DFT results

[PBEsol] Zr2TaSi2 in P4/mbm: volume = 17 Å³/atom
[HSE06] FeAlCr2O6 in R3: volume = 9 Å³/atom
[HSE06] CaMg15O16 in Pmma: volume = 10 Å³/atom
[r2SCAN] Sc2Zr3N5 in I4/mmm: volume = 12 Å³/atom
[r2SCAN+rVV10] Rb4Tl2PbHg8CdS16 in F222: volume = 28 Å³/atom
[r2SCAN] WSi2P2 in P6_3/mmc: volume = 18 Å³/atom
[r2SCAN] Cu2MgSiSe4 in Pmn21: volume = 22 Å³/atom; vs observed: volume 21.98 Å³/atom (293 K, diffraction)
[r2SCAN] Zn2GaPN4 in I-4: volume = 11 Å³/atom
[optB86b-vdW] In(HF)(HF2)F2 in P-1: volume = 12 Å³/atom
[r2SCAN] LiPt2Al4 in R-3m: volume = 15 Å³/atom
[HSE06] Na2Li2ZnTeO6 in Fddd: volume = 10 Å³/atom
[r2SCAN+rVV10] Be2SnGe2As2Te in P-4m2: volume = 22 Å³/atom